rhombohedral Li2BiSbO6 [R3]; rSCAN; effective mass of electrons 0.49 m0
monoclinic ordered Ga0.5Al0.5P0.75As0.25 [Pm], biaxial ε∥ = +3.6% in (100) ({0001} in hexagonal indices); PBEsol; unit-cell edge length a 6.668 Å; b-axis length 4.038 Å; cell length c 6.986 Å
NaLiNb2O6 [R3], neutral Li vacancy, 40-atom cell; LDA; average outward breathing displacement of the defect's nearest neighbours 0.113 Å; maximum host-atom displacement 0.149 Å
tetragonal Tl2NiSnTe4 (100) surface [I-42m], film 12.5 angstroms in thickness; PET-OMat-S (machine-learned potential); surface energy γ 0.10 J m-2
orthorhombic SnO [Pmn21], sheet, number of layers: 2; PBE0@PBE; calculated energy band gap 3.55 eV; vs experiment: SnO (P4/nmm): optical gap = 4.2 eV (nanostructure, 1 layer, electron energy-loss onset)
trigonal Ag5Cu2Al5 [P3m1]; r²SCAN; mean density of states in a window of roughly ±0.4 eV centred on EF 0.329 states/eV per atom
trigonal ordered TaSe1.5S0.5 [P3m1], neutral tantalum vacancy (next to 6 Se), 24-site supercell; PBE+D3(BJ); mean density of states in a window of roughly ±0.4 eV centred on EF 0.514 states/eV per atom
In6AlGaSe8 [P-42m]; PET-OMAD-S (machine-learned potential); mean atomic volume 25.5 A^3/atom
trigonal MoSiC2 [P3m1]; LDA (remark: doubtful: it includes the strain energy of another functional's geometry); formation energy from the elements 0.30 eV/atom
cubic NiO; PBE (remark: not the ground state; doubtful); mean density of states in a window of roughly ±0.4 eV centred on EF 0.586 states/eV per atom
niccolite (NiAs), (11-20) surface, film 3.6 angstroms in thickness; PBEsol; mean density of states in a window of roughly ±0.4 eV centred on EF 0.550 states/eV per atom
trigonal CoAuAl3 [P3m1]; PBE; mean density of states in a window of roughly ±0.2 eV centred on EF 0.230 states/eV per atom